First-principles data

Formula; Space group; Case; Functional; Result; measured
BaAlSiH; P3m1; +1% biaxial strain in the (0001) plane; LDA; "hole effective mass (harmonic mean over directions) 0.529 m0; strain energy Es 1.854 meV atom⁻¹; mean in-plane normal stress in the tension-positive convention 1.463 GPa"; -
Y2SiGeO7; Cm; -; GGA-PBE; computed electronic band gap 4.62 eV; -
TiSiO4; F-43m; -; PET-MAD-S 1.6 (machine-learned potential); "G_VRH 25.22 GPa; aggregate Young's modulus Y (VRH) 70.35 GPa; c11 132.4 GPa; c12 100.8 GPa; c44 34.52 GPa"; -
Ti2ZrTaSi4; Pm; -; r2SCAN+rVV10; DOS within ~0.2 eV of EF 0.432 states/eV per atom; -
CdHg2Zn2Te5; Imm2; -; Stillinger-Weber (force field); "G_VRH 17.60 GPa; aggregate Young's modulus Y (VRH) 46.89 GPa; ν_VRH 0.332; polycrystalline longitudinal elastic wave velocity vl 3.218 km s⁻¹; vt (polycrystal) 1.614 km s⁻¹; Debye temperature (elastic) 170.6 K"; -
MoTaTe4; P-6m2; +2% biaxial strain in the (0001) plane, other dimensions held; rev-vdW-DF2; "DOS within ~0.2 eV of EF 0.536 states/eV per atom; mean in-plane normal stress in the tension-positive convention 2.752 GPa"; -
Sc2InGaS6; P-3m1; -; PW91; hole effective mass (harmonic mean over directions) 0.164 m0; -
BiYO2Te; I4mm; +2.4% uniaxial strain along [100], other dimensions held; PBE+D3(BJ); minimum optical phonon frequency ω_min at the Γ point (imaginary modes negative) 48.40 cm⁻¹; -
rutile MgF2; P4_2/mnm; +0.8% uniaxial strain along [110]; GGA-PBE; V/N 11.3 Å³ per atom; unstrained MgF2 (P42/mnm): volume 10.87 Å³/atom (diffraction)
Zn2SSe; P3m1; +3% biaxial strain in the (0001) plane; HSE06@PBE; computed electronic band gap 2.48 eV; -
alpha-quartz SiO2; P3_221; -2% biaxial strain in the (0001) plane; PET-MAD-S 1.6 (machine-learned potential); minimum optical phonon frequency ω_min at the Γ point (imaginary modes negative) 133.2 cm⁻¹; -
GeSiO4; I-4; +0.75% biaxial strain in the (001) plane; PET-MAD-S 1.6 (machine-learned potential); V/N 15.5 Å³ per atom; -